PBEsol gives CaRhH$_{3}$ (space group Pm-3m, #221) a calculated E$_{g}$ of 0.00 eV.
r²SCAN gives Hf2SiAs3 (space group P-4m2) a ΔH$_{f}$ of -0.80 eV atom⁻¹.
r²SCAN gives NaB$_{2}$P$_{2}$ (space group P-3m1, #164) a density ρ of 2.56 g cm⁻³, an E$_{hull}$ (compound itself excluded from the hull) of 204 meV/atom, an energy of cohesion of 4.31 eV atom⁻¹ and a N(E$_{F}$) of 0.25 per eV per atom.
DD-r2SCANH with spin-orbit coupling predicts that defect chalcopyrite mercury gallium selenide has an excess of the smallest direct bandgap over the fundamental bandgap at the DD-r2SCANH level of 0.00 eV.
r²SCAN gives ScHf$_{2}$Ti$_{5}$N$_{8}$ (space group I4/mmm, #139) a photon-energy span of the optically clear window above the lowest-lying plasmon mode of 0.00 eV, a width of the spectral range with hyperbolic behavior of 0.00 eV, a chroma √(a*² + b*²) of 60, a lightness in CIE L*a*b* colour space of 85, a redness (a*) of -3 and a b* of 60.
r²SCAN predicts that MgSb$_{2}$O$_{4}$ (space group P4$_{2}$/mbc, #135) has a hole effective mass in the heaviest direction of 2.43 m₀, a VB1–VB2 splitting at the VBM of 0.00 eV, a minimum energy separation to the next conduction band for states near the CBM of 0.14 eV, a minimum energy spacing between the highest and second-highest valence bands near the band edge of 0.00 eV, a magnitude of the exchange splitting of the conduction band edge of 0.00 eV and a splitting between the spin-up and spin-down valence band maxima of 0.00 eV.
r²SCAN predicts that LaLuZn$_{2}$ (space group Fm-3m, #225) has a density ρ of 7.75 g cm⁻³, an E$_{hull}$ (compound itself excluded from the hull) of 42 meV/atom, an energy of cohesion of 3.11 eV atom⁻¹ and a N(E$_{F}$) of 1.14 per eV per atom.
PBEsol gives KBiO$_{2}$ (space group C2/c, #15) a density ρ of 6.20 g cm⁻³.
r²SCAN predicts that Hf$_{2}$TaGe$_{2}$ (space group P4/mbm, #127) has a density ρ of 12.74 g cm⁻³, an energy of cohesion of 6.41 eV atom⁻¹ and a N(E$_{F}$) of 0.34 per eV per atom.
r²SCAN predicts that perovskite barium zirconium sulfide (space group Pnma, #62) has a static relative permittivity of 75.2. Experimentally, it has a static permittivity of 80 (distorted perovskite (GdFeO3 type), single crystal, impedance spectroscopy).
r²SCAN gives CsBaP (space group P4/nmm, #129) a ΔH$_{f}$ of -0.86 eV atom⁻¹.
r²SCAN predicts that Li$_{5}$Pt$_{3}$Sb$_{3}$ (space group R3m, #160) has a width of the spectral range with hyperbolic behavior of 0.00 eV, a chroma √(a*² + b*²) of 27, a lightness in CIE L*a*b* colour space of 83, a redness (a*) of -9, a b* of 25 and a lowest plasma energy ħω_p over all polarisations of 2.59 eV.